{"compound": "orthorhombic ordered Mg₀.₂Zn₀.₈O", "space_group": "Immm", "system": "(010) face, 4.3 Å thick", "method": "HISS", "theoretical smallest direct gap [eV]": 3.572, "expt.": "Mg0.2Zn0.8O (alloy, Fm-3m): smallest direct gap 4.73 eV (film, abstract says band gap)"}
{"compound": "monoclinic ScBi₂AlO₆", "space_group": "P2₁/c", "system": "(010) face, 11.2 Å thick", "method": "HISS", "theoretical smallest direct gap [eV]": 4.037}
{"compound": "hexagonal Y₂O₃", "space_group": "P-3m1", "method": "HSE06", "theoretical smallest direct gap [eV]": 6.080, "expt.": "Y2O3 (Ia-3): band gap 5.6 eV (approximate)"}
{"compound": "rhombohedral Bi₂Se₂Te", "space_group": "R3m", "system": "isolated sheet, 1 ML", "method": "r²SCAN+D4", "theoretical smallest direct gap [eV]": 1.539, "expt.": "bulk Bi2Se2Te (alloy, R-3m): band gap 0.25 eV (ARPES at 10-80 K)"}